Calculated properties

DFT (PBEsol) run on LiSrIrH6 [F-43m, cubic] finished: second-order elastic constant C11 = 79.26 GPa, second-order elastic constant C12 = 25.47 GPa, second-order elastic constant C44 = -1.24 GPa
WC run on HfNb2Rh6Zn3 [Immm, orthorhombic] finished: computed Eg = 0.0 eV
DFT (PBEsol) run on Ge3Si5 [R3m] finished: computed Eg = 0.3 eV
hybrid DFT (HSE06) run on TaNb3RuN5 [P3m1, trigonal] (remark: doubtful: it includes the strain energy of another functional's geometry) finished: formation enthalpy = -0.8 eV atom⁻¹
DFT (PBEsol) run on AcZn2PN4 [I-42m, tetragonal], +1.5% (100) biaxial strain finished: average volume per atom = 12 A^3/atom
PET-MAD-S 1.6 (machine-learned potential) run on SrMgGa4 [P6/mmm, hexagonal] finished: lowest zone-center optical phonon frequency (negative if imaginary) = 65.35 cm⁻¹
mBEEF run on FeIr2Rh [I-4m2, tetragonal] finished: average volume per atom = 13 A^3/atom
DFT (PBEsol) run on Ba2N2Te [C2/m, monoclinic] finished: lowest zone-center optical phonon frequency (negative if imaginary) = 71.84 cm⁻¹
hybrid DFT (HSE06) run on SrIrO6I [P312, trigonal] finished: computed direct band gap = 3.013 eV
CHGNet 0.3.0 (machine-learned potential) run on In7PAs6 [R3m], at 2 GPa finished: average volume per atom = 28 A^3/atom
DFT (PBEsol) run on ordered Ba0.5Sr0.5ZnSi0.75Ge0.25 [I4mm, tetragonal] finished: VRH shear modulus G = 29.47 GPa, VRH-averaged elastic modulus E = 71.55 GPa, second-order elastic constant C11 = 98.08 GPa, second-order elastic constant C12 = 9.31 GPa, second-order elastic constant C13 = 27.30 GPa, second-order elastic constant C33 = 56.32 GPa
DFT (r2SCAN) run on HfSn3O8 [P-4m2], -0.5% uniaxial strain along [001] finished: static k value = 10
DD-RSH-CAM run on magnesium orthosilicate (Mg2SiO4) [Fd-3m, cubic], -1.5% strain applied along the [111] axis finished: computed direct band gap = 9.252 eV [experimental value: unstrained Mg2SiO4 (forsterite, Pnma): band gap 8.7 eV (300 K, normal-incidence specular reflectance)]
HSE12 run on ThOsH6 [R-3m, rhombohedral], +3% biaxial (10-10) strain at constant perpendicular cell length finished: computed direct band gap = 4.027 eV
DFT (PBEsol) run on InAlPBi [P222_1, orthorhombic] finished: average volume per atom = 28 A^3/atom
PET-OMAD-S (machine-learned potential) run on ZrTa2N [P4/nmm, tetragonal] (remark: without LO-TO splitting) finished: top zone-centre optical mode = 539 cm⁻¹
r²SCAN+D3(BJ) run on hafnium nitride chloride (HfNCl) [Pmmn, orthorhombic] (remark: doubtful: two programs disagree under rev-vdW-DF2) finished: cell parameter along the c axis = 8.015 Å
hybrid DFT (HSE06) run on Li4CaSb2 [R-3m, rhombohedral] finished: computed direct band gap = 2.192 eV, direction-averaged hole mass mh (harmonic mean) = 0.276 m_0
DFT (r2SCAN) run on tetragonal silver thiogallate (remark: without LO-TO splitting) finished: top zone-centre optical mode = 359 cm⁻¹ [experimental value: highest zone-centre phonon 368 cm⁻¹ (a transverse E mode)]
DFT (r2SCAN) run on LaAg2 [I4/mmm, tetragonal] finished: formation enthalpy = -0.2 eV atom⁻¹
rMS-RPBEl run on SrIn5 [F-43m, cubic] (remark: doubtful: it includes the strain energy of another functional's geometry) finished: formation enthalpy = -0.2 eV atom⁻¹
SevenNet-l3i5 (machine-learned potential) run on BaCdPt2Al [I-4m2, tetragonal] finished: average volume per atom = 23 A^3/atom
DFT (r2SCAN) run on KYSe2 [R3m, rhombohedral] finished: average volume per atom = 29 A^3/atom
DFT (PBEsol) run on In2AlSb3 [I-4m2, tetragonal] finished: second-order elastic constant C33 = 65.84 GPa, second-order elastic constant C44 = 29.88 GPa, Poisson's ratio from the Hill-averaged bulk and shear moduli = 0.285, empirically estimated Vickers hardness = 3.482 GPa, isotropic aggregate VP = 3.820 km s⁻¹, polycrystalline shear wave velocity = 2.095 km s⁻¹
hybrid DFT (HSE06) run on Fe3GaSb2 [P6/mmm, hexagonal] finished: average volume per atom = 18 A^3/atom
r²SCAN+D3(BJ) run on ordered In0.75Ga0.25Te0.25S0.75 [Pm, monoclinic] finished: computed Eg = 1.4 eV
hybrid DFT (HSE06) run on ordered KMgP0.5As0.5 [P4mm, tetragonal] (remark: doubtful: it includes the strain energy of another functional's geometry) finished: formation enthalpy = -0.8 eV atom⁻¹
rVV10 run on SnPtS2Se2 [C2/m], -0.8% uniaxial strain along [001] finished: average volume per atom = 24 A^3/atom
r²SCAN+SOC run on YSc3Al2N6 [P2/m, monoclinic] finished: direction-averaged hole mass mh (harmonic mean) = 0.351 m_0
DFT (r2SCAN) run on W4GaGeC2 [P-6m2, hexagonal] finished: density = 14.08 g/cc, mean nearest-neighbour distance = 2.271 Å, lattice parameter a = 3.118 Å, cell parameter along the c axis = 12.64 Å, avg. NN distance at the W site (3 neighbors) = 2.126 Å
MACE-MPA-0 (machine-learned potential) run on AuAsTe4 [C2/m, monoclinic], -0.75% strain applied along the [100] axis (remark: without LO-TO splitting) finished: top zone-centre optical mode = 145 cm⁻¹
DFT (PBEsol) run on zinc gallium telluride (ZnGa2Te4) [P-42m, tetragonal] finished: average volume per atom = 30 A^3/atom